ZnMgO2 in P4/mmm
functional: PET-OMAD-S (machine-learned potential)
volume: 10 A^3/atom

RhAgO2 in R-3m
functional: PBEsol
volume: 12 A^3/atom

TiCd in P4/nmm
functional: r²SCAN
volume: 19 A^3/atom
experiment: volume = 18.88 Å³/atom (diffraction)

NbCu in P63/mmc
functional: PBEsol
volume: 16 A^3/atom

O3-NaRhO2 in R-3m
functional: PBEsol
volume: 11 A^3/atom
experiment: volume = 10.75 Å³/atom (diffraction)

wurtzite indium monophosphide in P63mc
functional: rVV10
volume: 27 A^3/atom
experiment: InP (F-43m): volume = 25.03 Å³/atom (diffraction)

zinc(II) bromide in R-3m
functional: vdW-DF
volume: 27 A^3/atom
experiment: ZnBr2 (I41/acd): volume = 29.42 Å³/atom (diffraction)

nickel monoboride in Cmcm
functional: PET-OMat-S (machine-learned potential)
volume: 8 A^3/atom
experiment: volume = 8.02 Å³/atom (diffraction)

wurtzite zinc monoxide in P63mc, -0.75% equibiaxial strain in (0001)
functional: PET-MAD-S 1.6 (machine-learned potential)
volume: 12 A^3/atom
experiment: unstrained ZnO (P63mc): volume = 11.90 Å³/atom (298 K, diffraction)

indium metal in I4/mmm, pressure: 4 GPa
functional: PET-OMAD-S (machine-learned potential)
remark: doubtful: it relaxed to a cell whose proportions differ from the given one's by over 8%
volume: 24 A^3/atom
experiment: In (I4/mmm) at ambient pressure: volume = 26.14 Å³/atom (diffraction)

A15 niobium-three-tin in Pm-3n
functional: r2SCAN+SOC
volume: 19 A^3/atom
experiment: volume = 18.42 Å³/atom (diffraction)

ruthenia in P42/mnm
functional: LDA
volume: 10 A^3/atom
experiment: volume = 10.45 Å³/atom (diffraction)

Hf3ZrN4 in Pm-3m
functional: PBE
volume: 12 A^3/atom

6H-SiC in P63mc, started as P63mc
functional: PET-MAD-S 1.6+D3(BJ) (machine-learned potential)
volume: 10 A^3/atom
experiment: volume = 10.36 Å³/atom (6-layer polytype, diffraction)

zinc-blende GaAs in F-43m, -2.4% uniaxial strain along [110]
functional: bond-order (force field)
volume: 22 A^3/atom
experiment: unstrained GaAs (F-43m): volume = 22.59 Å³/atom (diffraction)

Pd2GeSi in Pmm2
functional: PBEsol
volume: 15 A^3/atom

PbSb2O6-type CaSb2O6 in P-31m
functional: r²SCAN
volume: 13 A^3/atom
experiment: volume = 13.27 Å³/atom (294 K, diffraction)

rock-salt caesium fluoride in Fm-3m
functional: r²SCAN
volume: 27 A^3/atom
experiment: volume = 27.11 Å³/atom (diffraction)

BeZnS2 in P3m1, +2% uniaxial strain along [0001]
functional: PBEsol
volume: 17 A^3/atom

cubic zinc monoselenide, pressure: 1 GPa
functional: LDA
volume: 21 A^3/atom
experiment: ZnSe (F-43m) at ambient pressure: volume = 22.55 Å³/atom (diffraction)

sodium iodide in Fm-3m, pressure: 1 GPa
functional: PBEsol
volume: 31 A^3/atom
experiment: NaI (Fm-3m) at ambient pressure: volume = 33.90 Å³/atom (diffraction)

zinc germanium dinitride in R-3m
functional: PBE
volume: 10 A^3/atom
experiment: ZnGeN2 (Pna21): volume = 11.40 Å³/atom (diffraction)

InAlP2 in P-4m2
functional: PET-OMAD-S (machine-learned potential)
volume: 23 A^3/atom

chalcopyrite AgAlS2 in I-42d
functional: PBEsol
volume: 21 A^3/atom
experiment: volume = 20.80 Å³/atom (diffraction)